At the PBE0 level, rhombohedral praseodymium aluminate shows a volume per atom of 10.7 Å³ per atom. In the lab, it shows a volume of 10.78 Å³/atom (diffraction).

At the PBE0 level, delta-yttrium(III) sulfide shows a volume per atom of 23.8 Å³ per atom. In experiments on Y2S3 (P21/m), the volume is 23.57 Å³/atom (293 K, diffraction).

According to r²SCAN, Na2CdGe2S6 in Cc has a volume per atom of 24.4 Å³ per atom. Experiment gives Na2CdGe2S6 (Cc) a volume of 23.99 Å³/atom (296 K, diffraction).

According to r²SCAN-L, CrB in Cmcm has a volume per atom of 8.3 Å³ per atom. In the lab, it shows a volume of 8.50 Å³/atom (diffraction).